Compound; Space group; Case; Theory; Remark; Result; observed
MoO9W2; P4/mmm; at 1.5 GPa; PBE; -; "unit-cell edge length a 3.821 Å; lattice parameter c 11.46 Å; crystal density 6.028 g cm⁻³; avg. NN distance r_NN 1.909 Å; minimum distance from W to its nearest neighbors 1.911 Å; maximum distance from W to its first-shell neighbors 1.915 Å"; -
N7Nb2Zr5; C2/m; -; PET-OMAD-S (machine-learned potential); without LO-TO splitting; ω_max(Γ) 571 cm⁻¹; -
LuYAl2O6; P4/mmm; -; LAK; -; average volume per atom 10 A^3/atom; -
ordered Sc0.75In0.25N; C2/m; at 4.5 GPa; PBE; -; "unit-cell edge length a 10.60 Å; cell length b 3.215 Å; lattice parameter c 5.549 Å; crystal density 5.449 g cm⁻³; avg. NN distance r_NN 2.228 Å; minimum distance from Sc to its nearest neighbors 2.207 Å"; -
AlZr; R-3m; on the lattice of TiAl; PBE; -; "avg. NN distance r_NN 2.867 Å; mean Zr-site bond distance (CN = 12) 2.875 Å"; -
In3Al; P4/mmm; -; PBE; -; "DOS near E_F (about ±0.2 eV) 0.476 states/eV per atom; Fermi velocity averaged over the Fermi surface 10.24 10⁵ m/s"; -
WMoN2; P-3m1; -; LDA; -; "DOS near E_F (about ±0.2 eV) 0.416 states/eV per atom; Fermi velocity averaged over the Fermi surface 7.665 10⁵ m/s"; -
hexagonal BN; -; +1.6% uniaxial strain along [11-20]; GFN1-xTB (tight binding); -; average volume per atom 9 A^3/atom; unstrained BN (P63/mmc): volume = 9.04 Å³/atom (diffraction)
NbGe2Sb; R3m; -; PET-OMat-S (machine-learned potential); doubtful: it relaxed to a cell whose proportions differ from the given one's by over 8%; K_0 65 GPa; -
Mo3ReS6Se2; P3m1; +3% biaxial strain in the (0001) plane; GFN1-xTB (tight binding); doubtful: it relaxed to a cell whose proportions differ from the given one's by over 8%; "DOS near E_F (about ±0.4 eV) 0.246 states/eV per atom; E_strain 17.35 meV/atom; average in-plane stress (tensile positive) 4.920 GPa"; -
cubic quadruple perovskite CdMn7O12; -; -; PBE+U; -; total magnetic moment per atom 1.4 μ_B/atom; -
BAlN2; P3m1; -; PBE; -; "crystal density 3.284 g cm⁻³; avg. NN distance r_NN 1.665 Å; unit-cell edge length a 2.860 Å; lattice parameter c 9.395 Å; mean B-site bond distance (CN = 4) 1.686 Å"; -
AuGaScY; P-43m; at 6 GPa; PBEsol; -; average volume per atom 19 A^3/atom; -
ordered W0.25Mo0.75S1.75Se0.25; P3m1; +2% biaxial strain in the (0001) plane, other dimensions held; PBE+D3(BJ); doubtful: the gap is so narrow that the bands may be inverted; m_h* (harmonic average over directions) 0.825 m_0; -
γ-InSe; R3m; +1% uniaxial strain along [0001]; PBE+D3(BJ); -; average volume per atom 30 A^3/atom; -
ISbSe; Pnma; +1% uniaxial strain along [100]; PBEsol+D3; doubtful: it includes the strain energy of another functional's geometry; E_strain 0.988 meV/atom; -
MgCdO2; P4/mmm; -; RPBE; -; average volume per atom 12 A^3/atom; -
MnP-type NiSi; -; -1% biaxial strain in the (100) plane; PBE; -; average volume per atom 12 A^3/atom; unstrained NiSi (Pnma): volume = 12.15 Å³/atom (diffraction)
GaLiO2; P63/mmc; -; PBE; -; average volume per atom 11 A^3/atom; GaLiO2 (Pna21): volume = 10.75 Å³/atom (diffraction)
LiSbTe2; C2; -; PBEsol; -; formation enthalpy -0.4 eV atom⁻¹; -
B4Co3LaO12; R32; +1% biaxial strain in the (0001) plane; SevenNet-l3i5 (machine-learned potential); -; "E_strain 1.575 meV/atom; average in-plane stress (tensile positive) 2.429 GPa"; -
1:2 ordered perovskite Ba3MgNb2O9; -; -3.6% uniaxial strain along [0001]; SevenNet-l3i5 (machine-learned potential); -; average volume per atom 14 A^3/atom; unstrained Ba3MgNb2O9 (P-3m1): volume = 13.64 Å³/atom (diffraction)
AuBiSe2; P3m1; -; PET-OMAD-S (machine-learned potential); -; formation enthalpy 0.0 eV atom⁻¹; -
Mn3Co2Ni; P4/mmm; -; SevenNet-l3i5 (machine-learned potential); -; c44 121.0 GPa; -
AuBiCuSn; P3m1; +1% biaxial strain in the (11-20) plane; PBE; -; out-of-plane strain ε_⊥ for the (11-20) orientation -1.201 %; -
ordered Zn2Ge0.5Si0.5O4; I-4; -; mBJ; doubtful; m_h* (harmonic average over directions) 3.382 m_0; -
AlBGaN3; P3m1; at 6 GPa; PBE; -; average volume per atom 9 A^3/atom; -
BiSbTe3; -; nanosheet, +3% biaxial strain in its plane; LDA; -; ionization potential (IP) 5.5 eV; -
ordered PbS0.5Se0.25Te0.25; Pm; -; r2SCAN; doubtful: it includes the strain energy of another functional's geometry; formation enthalpy -0.6 eV atom⁻¹; -
AgNdO2; I41/amd; -; r2SCAN; -; formation enthalpy -2.3 eV atom⁻¹; -
BrCl2Na3; I4/mmm; -; PBEsol; without LO-TO splitting; ω_max(Γ) 184 cm⁻¹; -
HgO4Pb2Pd; P4/mmm; -; PBEsol; -; average volume per atom 18 A^3/atom; -